[r2SCAN] HfTi4Sn (P6/mmm): imaginary part of the interband dielectric function at 3 eV = 16, imaginary part of the interband dielectric function at 5 eV = 9.8
[r2SCAN] Zr3Al2 (P4_2/mnm): formation energy = -0.44 eV atom⁻¹; vs measured: formation enthalpy = -245 kJ/mol (tetragonal Al2Zr3 type (tP20), 298 K, solution calorimetry in liquid Al)
[r2SCAN] BaCu2Se2 (Pnma): electron band mass = 0.28 mₑ
[r2SCAN+rVV10] RbCeAuTe3 (Cmcm): energy spacing of the two uppermost valence bands = 0.12 eV